Formula  Symmetry  System  experiment  Theory  Ionization potential (IP) [eV]
ScAsSe  Pnma  (001) surface plane, 9.0-Å-thick slab  -  r2SCAN+D3(BJ)-ATM  4.91
CdZn2Te3  Imm2  (010) surface plane, 19.7-Å-thick slab  -  vdW-DF2  5.44
As2S2Se  -  Zn substituting for As (site 2 of 2) in a sheet, 1 in 8  -  r2SCAN  5.89
SrAuAs  I4_1md  (110) surface plane, 7.7-Å-thick slab  -  HSE03  4.00
RbTlI2  R3m  (11-20) surface plane, 9.8-Å-thick slab  -  TASK  5.44
stannite Ag2CdGeSe4  I-42m  (100) surface, 8.8 Å film  -  r2SCAN  5.79
LaAuZnAs2  P3m1  (11-20) surface plane, 6.5-Å-thick slab  -  PBEsol  3.99
Cd2Hg3STe4  Cm  (010) surface plane, 6.8-Å-thick slab  -  r2SCAN  5.37
Al2PSb  I-42d  (110) surface plane, 10.3-Å-thick slab  -  LDA  5.43
Sr2MgBi2  Cmc2_1  (110) surface plane, 4.7-Å-thick slab  -  HISS  4.11
SrSnO3  R-3c  (11-20) surface plane, 11.5-Å-thick slab  SrSnO3 (Pnma): ionisation energy 7.923 eV (film, 11 nm, in situ UPS)  r2SCAN+D3(BJ)-ATM  6.46
BaSeS  Cmcm  two-dimensional (2D) nanosheet, 3-layer stack  -  rev-vdW-DF2  4.72
Li6NCl3  P-3m1  (11-20) surface plane, 5.4-Å-thick slab  -  HSE06  3.90
SiTe2  -  two-dimensional (2D) nanosheet  -  PBEsol  5.00
Pb3O4  Pbam  (100) surface plane, 6.8-Å-thick slab  -  HISS  7.15
Ga2SeS  Pm  two-dimensional (2D) nanosheet, 2-layer stack  -  HSE12s  6.25